Calculated properties

crystal  symmetry  method  volume per atom [Å^3/atom]  observed
BaPtH₆  R-3m  GGA-PBE  12.3  -
LiMg₂Tl  Fm-3m  GGA-PBE  21.4  volume = 19.97 Å³/atom (diffraction)
Na₃FeF₅  C2/c  r²SCAN+U  12.1  -
La₂Lu₄O₉  C2/m  GGA-PBE  14.5  -
Al₂TeO₆  P-31m  r²SCAN  9.3  -
Gd₃NiGe₂  Pnma  r²SCAN  22.9  -
CaMg₂SbAs  P3m1  r²SCAN  25.9  -
Mg₂Ni₆BH  P4/mmm  r²SCAN  10.3  -